Calculated properties

| formula | symmetry | theory | formation energy [eV/atom] | expt. |
|---|---|---|---|---|
| anti-Ruddlesden-Popper Ca4Sb2O | I4/mmm | r²SCAN+rVV10 | -1.9 | - |
| Cs2GeHgTe4 | I-42m | vdW-DF3-opt2 | -0.5 | - |
| Br3FU | C2/m | r²SCAN+rVV10 | -2.2 | - |
| NiPTa2 | P21/m | r²SCAN | -0.8 | - |
| MgN3Ta2 | P63/mcm | r²SCAN | -1.4 | - |
| zinc-blende BeS | F-43m | r²SCAN+rVV10 | -1.2 | formation enthalpy = -233 kJ/mol (298 K, thermochemical tables) |
| Na2MnGeO4 | Pc | r²SCAN+U | -2.0 | - |
| AgCdInS3 | Pna21 | r²SCAN | -0.7 | - |